Simulation summary

Formula, Space group, System, Theory, Result, observed
YGe2InTe5, P3m1, -2% biaxial strain in the (0001) plane, rev-vdW-DF2, computed E_g 0.00 eV, -
Li2AgSb, Fm-3m, -, RPBE, cell volume per atom 18.6 Å3/atom, Li2AgSb (F-43m): volume = 17.83 Å³/atom (diffraction)
AlBN₂, P3m1, -, PBEsol, electron effective mass m* 0.49 m₀, -
SnSi4C5, P3m1, -0.8% biaxial strain in the (0001) plane, PET-OMAD-S (machine-learned potential), cell volume per atom 11.2 Å3/atom, -